Computed values

MACE-MPA-0 (machine-learned potential) run on ordered SrZr₀.₅Ti₀.₅O₃ (space group Fm-3m) finished: energy relative to the P4/mmm phase = -14.03 meV atom⁻¹
DFT-LDA run on ordered Sc₀.₅In₀.₅N (space group C2/m) (remark: doubtful: it includes the strain energy of another functional's geometry) finished: formation energy from the elements = -1.30 eV per atom
PET-MAD-S 1.6 (machine-learned potential) run on Ge₂Si₄W₃ (space group Fmm2), under biaxial strain of -0.8% in the (010) plane finished: atomic volume = 13.7 Å³/atom
GGA-PBEsol run on GeHfO₄ (space group P-42₁m), under biaxial strain of +1.2% in the (001) plane finished: atomic volume = 11.1 Å³/atom; vs experiment: unstrained GeHfO4 (I41/a): volume 10.34 Å³/atom (diffraction)
GGA-PBE run on BiH₆In (space group I4/mmm) finished: density of states within about 0.4 eV of the Fermi energy = 0.109 states/eV per atom
GGA-PBEsol run on PtSe (space group P6₃/mmc) finished: atomic volume = 18.3 Å³/atom
GGA-PBE run on AlBi₂O₆Ti (space group P4/mmm) (remark: without LO-TO splitting) finished: highest optical phonon frequency at Γ = 646 cm-1
PBE+D3 run on ordered Ga₀.₅Al₀.₅As₀.₅Sb₀.₅ (space group R3m), under biaxial strain of +2% in the (10-10) plane finished: atomic volume = 26.9 Å³/atom
r2SCAN meta-GGA run on antiperovskite Fe₃NRh finished: net magnetization = 1.92 μB/atom; vs experiment: saturation moment per atom 1.66 μB (powder, saturation magnetisation)
PET-OMat-S (machine-learned potential) run on cubic perovskite BaO₃Zr, [111] axis strained uniaxially by -1% finished: strain energy = 0.995 meV atom⁻¹, uniaxial normal stress (compression negative) = -2.131 GPa
GGA-PBEsol run on hexagonal InNi₂ finished: atomic volume = 13.5 Å³/atom; vs experiment: volume 13.56 Å³/atom (diffraction)
SCC-DFTB (tight binding) run on hexagonal diamond Si (space group P6₃/mmc), [1-100] axis strained uniaxially by -1.2% finished: atomic volume = 20.2 Å³/atom; vs experiment: unstrained Si (Fd-3m): volume 20.02 Å³/atom (298 K, diffraction)
HSE06@PBE run on CdSn3O4 (space group P4mm), on the lattice of MgSn3O4 finished: calculated minimum direct energy gap = 1.667 eV
GFN1-xTB (tight binding) run on MgAg6Cl8 (space group Fm-3m) (remark: without LO-TO splitting) finished: highest optical phonon frequency at Γ = 240 cm-1
GGA-PBEsol run on CoMnRuSi (space group F-43m) finished: lowest zone-center optical phonon frequency (negative if imaginary) = 228.2 cm-1
GGA-PBEsol run on half-Heusler TaFeSb (space group F-43m), +1% biaxial strain in the (001) plane, other dimensions held (remark: doubtful) finished: electron band mass = 0.34 m_e
r²SCAN+D3(BJ) run on Mo₃ReS₈ (space group Pmm2), under biaxial strain of +0.8% in the (010) plane finished: maximum distance from Re to its first-shell neighbors = 2.401 angstrom, out-of-plane strain normal to (010) = -0.391 %
WC run on LiMoO₈P₂ (space group P3) (remark: doubtful: it includes the strain energy of another functional's geometry) finished: energy relative to the P21/c phase = 49.52 meV atom⁻¹
DFT-LDA run on HfNbN2 (space group P-6m2) finished: density of states within about 0.2 eV of the Fermi energy = 0.336 states/eV per atom, ⟨vF⟩ = 4.708 10⁵ m/s
vdW-DF-cx run on beta-ClNZr finished: atomic volume = 17.1 Å³/atom; vs experiment: volume 17.29 Å³/atom (diffraction)
GGA-PBE run on AlC₂HgLu (space group P-4m2) finished: formation energy from the elements = 0.59 eV per atom
GGA-PBEsol run on GaAlO3 (space group R3c), -0.75% biaxial strain in the (10-10) plane finished: strain energy = 1.539 meV atom⁻¹, average in-plane normal stress (+ tensile, − compressive) = -3.280 GPa
r2SCAN meta-GGA run on CGe₇Pb₂Si₆ (space group P3m1), under an applied pressure of 1.5 GPa finished: atomic volume = 21.6 Å³/atom
MACE-MPA-0 (machine-learned potential) run on Co₂Cu₃Ir₂Ni (space group P1), under biaxial strain of -0.8% in the (001) plane finished: atomic volume = 12.2 Å³/atom